formula & symmetry & case & method & remark & result & lab value \\
\hline
PbCdMg$_3$O$_6$ & R3m & in the unit cell of Mg$_3$CdSnO$_6$ & PBEsol & - & theoretical band gap E$_g$ 0.0 eV & - \\
C$_2$H$_2$N$_6$O$_4$ & P2$_1$/c & at p = 2 GPa & EV93 & doubtful & harmonic average of the effective mass of holes over crystal directions 5.678 m_0 & - \\
CsNaZnS2 & C2/c & +1.5% uniaxial strain along [100] & r2SCAN & - & m$_e$* 0.28 m_0 & - \\
C$_2$Br$_3$N & P2$_1$/c & at p = 1.5 GPa & GW (G0W0 from r2SCAN) & - & theoretical lowest direct band-gap energy E$_{dir}$ 5.897 eV & - \\
Ag8In & I4/mmm & - & AM05 & doubtful: it includes the strain energy of another functional's geometry & formation energy from the elements 0.0 eV/atom & - \\
Ga2B2N3Sb & P3m1 & - & rev-vdW-DF2 & - & N(E) within ~0.2 eV of E$_F$ 0.176 states/eV per atom & - \\
zircon-type YbAsO$_4$ & - & +1.5% uniaxial deformation along [001] & r2SCAN & - & m$_e$* 0.44 m_0 & - \\
InNF & C2/m & - & TASK & - & theoretical lowest direct band-gap energy E$_{dir}$ 3.466 eV & - \\
In$_2$Co & Fddd & - & PBEsol & - & atomic volume 18 Å^3/atom & volume 18.46 Å³/atom (diffraction) \\
Zr4MoN3 & P63/mmc & - & r2SCAN & - & N(E) within ~0.4 eV of E$_F$ 0.560 states/eV per atom & - \\
Pd3Sn & Fm-3m & on the lattice of Li3Sn & PET-MAD-S 1.6 (machine-learned potential) & - & elastic constant C$_{11}$ 77.13 GPa; elastic constant C$_{12}$ 101.6 GPa; elastic constant C$_{44}$ 40.13 GPa & - \\
Nb$_2$PbS$_6$ & P$\bar{3}$1m & in the unit cell of PbRu$_2$S$_6$ & HSE06 & - & N(E) within ~0.2 eV of E$_F$ 0.385 states/eV per atom & - \\